* NaLa5Ti5O18 (R3): DD-RSH-CAM with spin-orbit coupling calculated band gap 5.2 eV
* ScTiAl6 (P4/mmm): PBEsol calculated band gap 0.0 eV
* NaLaRuH6 (F-43m): DD-r2SCANH with spin-orbit coupling calculated band gap 4.2 eV
* ThAsBr (Pmmn): HSE06 calculated band gap 1.5 eV
* WTeO5 (P21): HSE06 calculated band gap 3.6 eV
* CsK3Se2 (Pn-3m): r2SCAN+rVV10 calculated band gap 2.0 eV
* Cs2Ni3S4 (Fddd): HSE06 calculated band gap 2.5 eV
* Ra2PbF6 (Immm): r2SCAN calculated band gap 5.3 eV
* NaZn4As3 (R-3m): r2SCAN calculated band gap 0.4 eV
* LiInO2 (R-3m): HSE06 calculated band gap 4.0 eV; vs experimental value: LiInO2 (tetragonal, I41/amd): band gap = 4.0 eV (powder, UV-vis diffuse reflectance)
* InSb2S4Cl (C2/m): r2SCAN+rVV10 calculated band gap 1.8 eV; vs experimental value: band gap = 1.8 eV (UV-vis diffuse reflectance)
* NaMgSb (Pnma): HSE06+D3 calculated band gap 1.7 eV
* Sm3NbO7 (Ama2): r2SCAN (remark: 4f levels left out) calculated band gap 3.3 eV
* LiGaTeCl2 (Pmn21): HSE06 calculated band gap 3.2 eV
* BaZnPF (P4/nmm): HSE06 calculated band gap 1.2 eV
* antiperovskite Ca3SnO (Pm-3m): HSE06 calculated band gap 0.4 eV
* KSnSb (P3m1): HSE06 calculated band gap 0.7 eV; vs experimental value: KSnSb (P63mc): band gap = 0.54 eV (powder, diffuse reflectance)
* As2Te3O11 (P-1): G0W0 with spin-orbit coupling calculated band gap 5.4 eV
* Ga(NH2)F2 (Imm2): HSE06+D3 calculated band gap 6.5 eV
* IrPS (Pmn21): r2SCAN calculated band gap 1.5 eV
* In3P2SCl (Pmn21): r2SCAN+rVV10 calculated band gap 1.3 eV
* AgScSe2 (P3m1): DD-r2SCANH with spin-orbit coupling calculated band gap 2.0 eV
* NaIn3Se3 (Pnnm): HSE06 calculated band gap 1.3 eV
* cobalt distannide (Fm-3m): r2SCAN calculated band gap 0.0 eV
* K4CaZnTe4 (I222): HSE06 calculated band gap 3.0 eV
* CdSb4Se7 (P-3m1): G0W0 with spin-orbit coupling calculated band gap 0.4 eV
* trirutile-type lithium hexafluorotitanate: r2SCAN calculated band gap 5.1 eV
* LuMgIn (P-62m): r2SCAN calculated band gap 0.0 eV
* cesium sodium lanthanum bromide (I4/m): DD-r2SCANH with spin-orbit coupling calculated band gap 7.2 eV
* Na2CuAu3 (R-3m): r2SCAN calculated band gap 0.0 eV
* SrZnAsP (Imm2): HSE06 calculated band gap 0.4 eV
* PrVO4 (I41/amd): r2SCAN (remark: 4f levels left out) calculated band gap 3.4 eV; vs experimental value: band gap = 3.06 eV (optical absorption)